Simulation summary

monoclinic PbSi₂ (space group C2/m), in the SnSi₂ lattice / GGA-PBE / mean distance to the nearest neighbour 2.423 Å / mean distance from the Pb site to its 4 nearest neighbours 2.709 Å
tetragonal magnesium tungstate (space group I4₁/amd) / GGA-PBE / volume 13 Å³ per atom [measured: MgWO4 (P2/c): volume 11.00 Å³/atom (diffraction)]
trigonal InFe₂GaO₆ (space group P-3m1), alternating spin-up and spin-down (0001) planes / GGA-PBEsol / lattice constant a 3.210 Å / lattice constant c 11.78 Å / density 6.197 g/cm³ / mean distance to the nearest neighbour 1.936 Å
SnSi3S8 (space group C2), +1.8% shear strain between [010] and [001] / GGA-PBE / energy relative to the unstrained cell 0.529 meV/atom / shear stress 0.397 GPa
ScHg2SbO6 (space group Fm-3m), on the lattice of ScCd2SbO6 / GGA-PBE (remark: doubtful) / density of states within about 0.2 eV of the Fermi level 0.207 states/eV per atom
Ti3MoCN3 (space group Amm2) / r²SCAN / calculated band gap 0.0 eV
rhombohedral Mg₂Zn₃S₄Se (space group R3m), +1.5% uniaxial deformation along [11-20] / GGA-PBEsol / hole mass (harmonic mean over directions) 0.613 m_e
cubic Li₃In (space group Fm-3m) / revPBE / volume 19 Å³ per atom